Simulation summary

Compound  Space group  Case  Functional  Mean atomic volume [Å3/atom]  lab value
CoMnSe2  I-42d  -  r2SCAN+rVV10  23  -
Ce3Sc4O12  No. 146  -  r2SCAN meta-GGA  13  -
MnGaO2(OH)2  No. 43  -  r2SCAN+U  8  -
ScWO4  No. 26  -  r2SCAN+U  13  -
CaB2Se4  No. 66  -  r2SCAN+rVV10  21  -
PdInSn  No. 166  no spin  r2SCAN meta-GGA  22  -
Ag2ReF6  No. 162  -  r2SCAN meta-GGA  15  -
VMoB4  No. 191  -  r2SCAN meta-GGA  8  -
CsCuSe  No. 167  -  r2SCAN+rVV10  35  -
DyMoB3  P21/m  -  DFT (PBE)  12  -
TlHfF5  No. 63  -  r2SCAN meta-GGA  14  -
CuUN2  No. 166  -  r2SCAN meta-GGA  15  -
MgSiF6  No. 149  -  r2SCAN meta-GGA  10  -
GdRh2Si  Pnma  -  r2SCAN meta-GGA  17  -
K2TlScF6  No. 216  -  r2SCAN0  18  -
ordered Ga0.25Al0.75P  No. 4  -  r2SCANh  20  -
SrPb4S5  No. 166  -  r2SCAN+rVV10  26  -
NaAgS  No. 70  -  DFT (PBE)  24  -
KScTi2O6  No. 26  -  r2SCAN+U  11  -
NaMnF4  No. 35  -  r2SCAN+U  13  NaMnF4 (P21/c): volume 12.81 Å³/atom (diffraction)
FeOF  No. 31  -  r2SCAN+U+rVV10  11  -
BiMgO2Cl  No. 99  -  r2SCAN+rVV10  18  -
GdAgIn6  No. 225  -  r2SCAN meta-GGA  24  -
PmPd6Bi  No. 123  -  r2SCAN meta-GGA  18  -